Simulation summary

formula & space group & system & expt. & method & magnetization M [μ_B/atom] \\
\hline
FeCoPtNi & Pmmm & -1% biaxial strain in the (001) plane & unstrained Fe0.25Co0.25Ni0.25Pt0.25 (alloy, Fm-3m): saturation moment per atom 1.464 μB (magnetization isotherm at 50 K) & DFT-PBEsol & 1.37 \\
AlHf$_3$Mn$_4$ & R$\bar{3}$m, No. 166 & - & - & rev-vdW-DF2 & 0.60 \\